First-principles data

Fe<sub>6</sub>CoGe (R-3m, #166), j: 1.5, double counting: fixed, bands: r2scan, kelvin: 600; r2SCAN+DMFT at 600 K with J = 1.5 eV and a fixed double counting, paramagnetic, with an assumed rate for phonons; paramagnet's resistivity at 600 K by DMFT: 146 μΩ cm; paramagnet's Seebeck coefficient at 600 K by DMFT: 4.3 μV/K
SrGa<sub>2</sub>Te<sub>4</sub> (Cccm, #66); DFT-r2SCAN; bulk modulus: 26 GPa
HgCdO2 (C2/m); r2SCAN+rVV10; volume: 15 Å³ per atom [experimental value: volume = 15.04 Å³/atom (diffraction)]
betaII-Li<sub>2</sub>ZnSiO<sub>4</sub>; DFT-r2SCAN; volume: 10 Å³ per atom
LaMgNi<sub>2</sub>Ge<sub>2</sub> (P-3m1, #164); DFT-r2SCAN; plasma energy in r2SCAN: 4.45 eV; resistivity at 300 K of a square wire 8 nm wide in r2SCAN: 50.8 μΩ cm; phonon-limited resistivity at 77 K by Ziman's formula in r2SCAN: 9.75 μΩ cm; Drude lifetime of the electrons at 300 K in r2SCAN: 5.3 fs; rise of the phonon-limited resistivity with temperature at 300 K in r2SCAN: 0.346 % per K; ratio of the highest to the lowest resistivity by direction: 2.10
Hf5N2 (C2/c); DFT-r2SCAN; width of the hyperbolic range of photon energy: 0.00 eV; chroma C*: 2; lightness L*: 73; redness a*: 1; yellowness b*: 2; least plasma energy over polarisations: 2.13 eV
ScSbTe (Pnma), (001) surface; r2SCAN+rVV10; surface energy: 0.7 J/m²
Li<sub>4</sub>NiSi<sub>2</sub>O<sub>7</sub> (Cc, #9); r2SCAN+U (remark: the magnetic order is undecided); largest atomic moment: 1.67 μB; magnetisation: 0.00 T; lead of parallel spins over the best other order: 0.0 meV per magnetic atom
BaAg<sub>6</sub>Ge<sub>2</sub>(113) surface (P4/mmm, #123); r2SCAN+rVV10; surface energy: 1.0 J/m²
ZnBeTe<sub>2</sub> (I-42d, #122), temperature: 600, bands: hse06, carriers: electrons, doping: 19; strained cells' stresses (r2SCAN+rVV10); longitudinal modulus, as AMSET was given it: 100 GPa
Ca<sub>3</sub>Mg<sub>2</sub>Ni<sub>13</sub>(10-17) surface (R-3m, #166); r2SCAN+rVV10; surface energy: 1.8 J/m²
Ni<sub>3</sub>(PO<sub>4</sub>)(P<sub>2</sub>O<sub>7</sub>) (P2<sub>1</sub>/c, #14); r2SCAN+U; net moment: 0.0 μB per atom
Fe<sub>8</sub>Ni(210) surface (I4/mmm, #139); DFT-r2SCAN; surface energy: 2.6 J/m²
SrAl(BO<sub>3</sub>)F<sub>2</sub> (P-62c, #190); DFT-r2SCAN; bulk modulus: 89 GPa
HfMo2 (Fd-3m); DFT-r2SCAN; shear modulus: 71 GPa; Young's modulus: 191 GPa
MgHgS<sub>2</sub> (P-4m2, #115); DFT-r2SCAN; bulk modulus: 59 GPa